First-principles data

PBEsol run on nitratine (sodium nitrate) [R-3c, rhombohedral], at 2.5 GPa finished: volume per atom = 11.5 Å³ per atom [measured: NaNO3 (R-3c) at ambient pressure: volume = 12.48 Å³/atom (293 K, diffraction)]
PET-MAD-S 1.6 (machine-learned potential) run on LaAuGe [P63mc], +0.75% biaxial strain in the (0001) plane (remark: doubtful) finished: total energy per atom referenced to zero strain = 1.280 meV atom⁻¹, mean biaxial stress (tension positive) = 1.121 GPa
PBE0@PBE run on α-germanium telluride, +2% biaxial strain in the (11-20) plane finished: calculated band gap = 0.99 eV [measured: unstrained GeTe (distorted rock salt, R3m): band gap = 0.6 eV]
LDA (VWN) run on AlCoIrTi [P4mm, tetragonal] finished: calculated band gap = 0.00 eV
PBEsol run on wurtzite GeC [P63mc], at 3 GPa finished: calculated smallest valence-to-conduction band gap at the same k-point = 2.973 eV
PET-OMAD-S (machine-learned potential) run on scandium bismuthide (ScBi) [Fm-3m, cubic], on the lattice of ScSb finished: bulk modulus B = 83 GPa
GFN1-xTB (tight binding) run on zinc-blende GaP [F-43m] finished: volume per atom = 22.5 Å³ per atom [measured: volume = 20.24 Å³/atom (diffraction)]
PBEsol run on ZnPt [P-6m2], on the lattice of LiPt finished: density of states within about 0.2 eV of the Fermi energy = 0.504 states/eV per atom, mean Fermi speed = 7.090 10⁵ m/s, orientationally averaged unscreened plasma frequency = 8.083 eV, ab-plane unscreened plasma frequency = 7.353 eV, unscreened plasma frequency along c = 9.375 eV, ρ × λ (directional average) = 6.909 10⁻¹⁶ Ω m²